Calculated properties

With HSE, we obtain for a (100)-oriented surface of europium iridium silicide EuIr2Si2 [I4/mmm, tetragonal] (4.1 Å slab) a calculated VBM–CBM gap of 0.00 eV. Experiment gives bulk EuIr2Si2 (I4/mmm) a band gap of 0 eV (a metal, no gap).

With HSE, we obtain for a (111) thin film of cesium manganese bromide Cs2MnBr6 (~12 Å thick, indexed on the ordered crystal's axes, outermost Cs replaced by Tl) a calculated VBM–CBM gap of 1.37 eV.

Calculations on a (100)-oriented surface of V8Ir intermetallic [I4/mmm, tetragonal] (13.3 Å slab) with r2SCAN+SOC yield a calculated VBM–CBM gap of 0.00 eV.

With HSE, we obtain for a (010)-oriented surface of Sc2MnRh3 intermetallic [Cmmm, orthorhombic] (6.6 Å slab) a calculated VBM–CBM gap of 0.00 eV.

Calculations on Nb2FeGa3 intermetallic [P6_3/mmc, hexagonal] with r²SCAN yield a calculated VBM–CBM gap of 0.00 eV.

With r2SCAN+rVV10, we obtain for the zirconium nickel germanide ZrNiGe [P4/nmm, tetragonal] a calculated VBM–CBM gap of 0.00 eV.

With HSE, we obtain for a (110)-oriented surface of gold silicide Au4Si [I-42m, tetragonal] (15.9 Å slab) a calculated VBM–CBM gap of 0.00 eV.

With HSE12s, we obtain for a (100)-oriented surface of tantalum gallium nitride Ta4Ga2N [Pbam, orthorhombic] (3.6 Å slab) a calculated VBM–CBM gap of 0.00 eV.

With rVV10, we obtain for the titanium zirconium tantalum selenide TiZrTaSe6 [R3, rhombohedral] a calculated VBM–CBM gap of 0.00 eV.

With GGA-PBEsol, we obtain for a (010)-oriented surface of indium aluminum telluride InAlTe3 [P2_1/c, monoclinic] (12.2 Å slab) a calculated VBM–CBM gap of 0.77 eV.

Calculations on the (010) surface of Ti2Cu3Al [Cmmm] (6.3 Å film) with GGA-PBEsol yield a calculated VBM–CBM gap of 0.00 eV.

With HSE12, we obtain for Mg4Ag5Zn [P4/mmm] a calculated VBM–CBM gap of 0.00 eV.

With r²SCAN, we obtain for a (110)-oriented surface of RuRh2NiAl4 intermetallic [P4mm, tetragonal] (10.5 Å slab) a calculated VBM–CBM gap of 0.00 eV.

With r2SCAN+SOC, we obtain for a (11-20)-oriented surface of tantalum tin selenide TaSnSe2 [P-6m2, hexagonal] (10.2 Å slab) a calculated VBM–CBM gap of 0.00 eV.

Calculations on Ag4Sn [I4/m] with rev-vdW-DF2 yield a calculated VBM–CBM gap of 0.00 eV.

Calculations on a (010)-oriented surface of scandium silver tin sulfide Sc2Ag2SnS6 [C2/m, monoclinic] (5.6 Å slab) with HSEsol yield a calculated VBM–CBM gap of 1.85 eV.